We ran DFT (PBEsol) on GeN$_2$OSi (Cc, no. 9) ((001)-plane biaxial strain: +1%) and found that its lattice constant a is 9.237 Å, its unit-cell parameter b is 5.705 Å, its cell length c is 4.980 Å, its density is 3.663 g/cm^3, its average nearest-neighbor distance is 1.702 Å and its min. O–1NN distance is 1.633 Å.
We ran DFT (PBEsol) on 21R-CSi (R3m, no. 160) and found that its lattice constant a is 3.081 Å, its cell length c is 52.89 Å, its density is 3.216 g/cm^3, its average nearest-neighbor distance is 1.886 Å and its min. NN distance for Si is 1.885 Å. In experiments on CSi (R3m), a = 3.073, c = 52.78 Å (21R, 300 K). In experiments on CSi (moissanite (hexagonal), P63mc), the density is 3.2 g/cm³.
When GeSiTi$_2$ (C2/m, no. 12) ((010)-plane biaxial strain: -2.4%) is calculated with DFT (PBEsol), the lattice constant a is 4.260 Å, the unit-cell parameter b is 3.728 Å, the cell length c is 7.342 Å, the density is 5.616 g/cm^3, the average nearest-neighbor distance is 2.593 Å and the min. Ge–1NN distance is 2.663 Å.
When Mg$_2$LaNi$_9$ intermetallic (R-3m, no. 166) ((0001)-plane biaxial strain: -0.5%) is calculated with DFT (PBEsol), the lattice constant a is 4.810 Å, the cell length c is 23.52 Å, the density is 7.566 g/cm^3, the average nearest-neighbor distance is 2.482 Å, the min. Ni–1NN distance is 2.367 Å and the distance from Ni to its farthest first-shell neighbor is 2.447 Å. Experiment gives unstrained Mg2LaNi9 (R-3m) a = 4.924, c = 23.875 Å (single crystal, single-crystal X-ray diffraction) and a density of 7.11 g/cm³.
We ran DFT (PBEsol) on a sheet of ZrTiSe4 and found that its lattice constant a is 3.609 Å, its unit-cell parameter b is 6.256 Å, its average nearest-neighbor distance is 2.576 Å and its z$_{max}$ − z$_{min}$ of the atomic positions is 3.184 Å.
We ran DFT (PBEsol) on an ultrathin sheet of In$_2$SSe and found that its lattice constant a is 3.919 Å, its average nearest-neighbor distance is 2.580 Å and its z$_{max}$ − z$_{min}$ of the atomic positions is 5.249 Å.
When PtNiGe2 (Pmn21) is calculated with DFT (PBEsol), the lattice constant a is 3.601 Å, the unit-cell parameter b is 5.505 Å, the cell length c is 5.959 Å, the density is 11.22 g/cm^3 and the average nearest-neighbor distance is 2.418 Å.
When GdAuAsSb (P4/nmm) is calculated with PBE+U, the lattice constant a is 4.235 Å and the cell length c is 10.26 Å.
We ran DFT (PBE) on hafnium titanium oxide (HfTi$_3$O$_8$) (C2/m, no. 12) ((001)-plane biaxial strain: +3.6%) and found that its lattice constant a is 9.724 Å, its unit-cell parameter b is 6.311 Å, its cell length c is 4.514 Å, its density is 5.396 g/cm^3, its average nearest-neighbor distance is 2.010 Å and its min. Ti–1NN distance is 1.989 Å.
When InO$_7$Si$_2$Y (C2, no. 5) (-1% uniaxial deformation along [001]) is calculated with DFT (PBE), the lattice constant a is 6.837 Å, the unit-cell parameter b is 8.920 Å, the cell length c is 4.715 Å, the density is 4.387 g/cm^3, the average nearest-neighbor distance is 1.746 Å and the min. In–1NN distance is 2.183 Å.
We ran r2SCAN meta-GGA on cadmium mercury sulfide (Cd$_3$HgS$_4$) (P3m1, no. 156) (-1% uniaxial deformation along [11-20]) and found that its lattice constant a is 4.182 Å, its cell length c is 13.61 Å, its density is 5.405 g/cm^3, its average nearest-neighbor distance is 2.548 Å, its min. Hg–1NN distance is 2.561 Å and its distance from Hg to its farthest first-shell neighbor is 2.569 Å.
We ran DFT (PBE) on AlAsBiGa (Pmm2, no. 25) (+1% uniaxial deformation along [001]) and found that its lattice constant a is 4.281 Å, its unit-cell parameter b is 4.293 Å, its cell length c is 6.169 Å, its density is 5.575 g/cm^3, its average nearest-neighbor distance is 2.596 Å and its min. As–1NN distance is 2.543 Å.
We ran DFT (PBEsol) on tantalum arsenide (TaAs) (I4$_1$md, no. 109) ((110)-plane biaxial strain: +3%) and found that its lattice constant a is 3.464 Å, its cell length c is 11.95 Å, its density is 11.86 g/cm^3, its average nearest-neighbor distance is 2.597 Å, its min. As–1NN distance is 2.597 Å and its distance from As to its farthest first-shell neighbor is 2.692 Å. In experiments on unstrained TaAs (body-centred tetragonal NbAs type, I41md), a = 3.435, c = 11.641 Å (literature crystal structure determination).
When TiMnGe (Ima2) is calculated with DFT (PBE), the lattice constant a is 7.275 Å, the unit-cell parameter b is 11.05 Å and the cell length c is 6.405 Å.
When indium gallium selenide (In$_3$GaSe$_4$) (P3m1, no. 156) ((0001)-plane biaxial strain: +2%) is calculated with PBE+D3(BJ), the lattice constant a is 4.045 Å, the cell length c is 16.36 Å, the density is 5.230 g/cm^3, the average nearest-neighbor distance is 2.634 Å, the min. Ga–1NN distance is 2.564 Å and the distance from Ga to its farthest first-shell neighbor is 2.632 Å.
When AlAs$_2$Co$_2$Cu$_2$Ga (Pm, no. 6) is calculated with DFT (PBE), the lattice constant a is 5.768 Å, the unit-cell parameter b is 3.344 Å, the cell length c is 5.857 Å, the density is 7.226 g/cm^3, the average nearest-neighbor distance is 2.356 Å and the interaxial angle β in the conventional cell is 90.31 °.